1. SrLaZnNbO6 (P21, monoclinic), (11-2) surface plane: r²SCAN surface energy 1.17 J/m2
2. Cs5BiTaO3 (Cmc21): r2SCAN+rVV10 density 4.26 g/cm³, energy above competing phases 148 meV/atom, cohesive energy 3.88 eV/atom, states at Fermi level 0.29 per eV per atom
3. YPtIn (P-62m): r²SCAN bulk modulus 110 GPa
4. bismuth(III) arsenate (I41/a, tetragonal): HSE06 volume 12.6 Å³/atom [expt.: volume 12.58 Å³/atom (diffraction)]
5. Y15Ge32 (yttrium germanide) (P321, trigonal): r²SCAN bulk modulus 76 GPa
6. Ca5Mg4N6 (calcium magnesium nitride) (P21/c, monoclinic): r²SCAN formation energy -0.90 eV/atom
7. V2CrB6 (vanadium chromium boride) (P6/mmm, hexagonal), no spin: r²SCAN volume 7.6 Å³/atom
8. CsRbNi12In14 (P2/m): r2SCAN+rVV10 elongation of the equilibrium shape 1.01, flatness of the equilibrium shape 9.06, share of the equilibrium shape on its main form of face 83 %, mean surface energy of the equilibrium shape 0.30 J/m², sphericity of the equilibrium shape 0.46
9. KPb2BiSe2S2 (R-3m, rhombohedral), V_Pb^0 defect, Pb-rich: r2SCAN+rVV10 formation energy 3.33 eV
10. β-YDS: an optimally tuned hybrid (PBE-based) tuned share of exact exchange at short range 33.1 %, spread of the Wannier function that it's tuned on 0.95 Å²
11. RuIrTe4 (ruthenium iridium telluride) (P21/c, monoclinic): r2SCAN+rVV10 formation energy -0.34 eV/atom
12. YMn26Co27 intermetallic (Pm-3m, cubic): r²SCAN shear modulus 107 GPa, Young's modulus 271 GPa
13. ZrNi4Cu intermetallic (F-43m, cubic): r²SCAN root-mean-square Fermi velocity 3.44 10⁵ m/s, plasma frequency along a 3.81 eV, plasma frequency along b 3.81 eV, plasma frequency along c 3.81 eV
14. PS (P21/c, monoclinic): r2SCAN+rVV10 shear modulus 8 GPa, Young's modulus 20 GPa
15. Fe7Cu6Si3 (iron copper silicide) (P4/mmm, tetragonal): r²SCAN (remark: the magnetic order is undecided) magnetic moment 0.00 μB/atom
16. Y7Cu16Sc8GaTe32 (Cm): HSEsol magnetic moment 0.00 μB/atom
17. Sc5Hf6N12 (scandium hafnium nitride) (C2/m, monoclinic): r²SCAN volume 11.9 Å³/atom
18. Tm6Ni3Zn2 intermetallic (I4/mmm, tetragonal): r²SCAN (remark: 4f moments left out; the magnetic order is undecided) magnetic moment 0.04 μB/atom
19. Li4MgZn2S5 (lithium magnesium zinc sulfide) (P-4m2, tetragonal): r²SCAN formation energy -1.34 eV/atom
20. Sc3MoO6 (Ia-3): r2SCAN+U bulk modulus 187 GPa
21. Mg4CdO5 (C2/m): r²SCAN shear modulus 103 GPa, Young's modulus 254 GPa
22. LiMn2Si2Te6 (R-3, rhombohedral): r²SCAN bulk modulus 25 GPa
23. Li6YN3 (C2/m): HSE06 volume 10.4 Å³/atom
24. potassium trichlorostannate (P212121, orthorhombic): HSE06 computed least direct gap 4.42 eV, computed band gap with spin-orbit coupling 4.07 eV